First-principles data

At the r²SCAN level, CuSrSF (space group P4/nmm, no. 129) shows an atomic volume of 16.8 A^3/atom. Experiment gives it a volume of 16.94 Å³/atom (diffraction).
According to GGA-PBEsol, NbTaGa2Ba2O10 (space group P-1, no. 2) (biaxial ε_∥ = +2.4%, (001) plane) has an atomic volume of 14.7 A^3/atom.
At the r²SCAN level, Ir2B3 (space group P63/mmc) shows an atomic volume of 10.2 A^3/atom.
At the r²SCAN level, Ti3La6O2 (space group I4/mmm, no. 139) shows an atomic volume of 26.8 A^3/atom.
According to PBEsol+D3(BJ), Sn2TeS3 (space group R-3m, no. 166) has an atomic volume of 24.2 A^3/atom.
At the SevenNet-l3i5+D3(BJ) (machine-learned potential) level, HgCdSeTe (space group R3m, no. 160) shows an atomic volume of 32.0 A^3/atom.
According to HSE, rock-salt YN (+1.5% axial strain in the [001] direction) has an atomic volume of 14.7 A^3/atom. When unstrained YN (Fm-3m) is measured, the volume is 14.65 Å³/atom (diffraction).
At the HSE06+D3(BJ) level, SbN9 (space group R-3) (at 8 GPa) shows an atomic volume of 11.6 A^3/atom.
According to HSE, CoCrLa2O6 (space group R-3, no. 148) has an atomic volume of 11.7 A^3/atom.
According to GGA-PBEsol, Ga3AsS2 (space group Immm, no. 71) has an atomic volume of 17.7 A^3/atom.
At the SG4 level, alpha-W2C (space group P-3m1, no. 164) shows an atomic volume of 12.4 A^3/atom.
At the PET-MAD-S 1.6 (machine-learned potential) level, Al3AgLa3Ge2 (space group P-62m, no. 189) shows an atomic volume of 23.3 A^3/atom.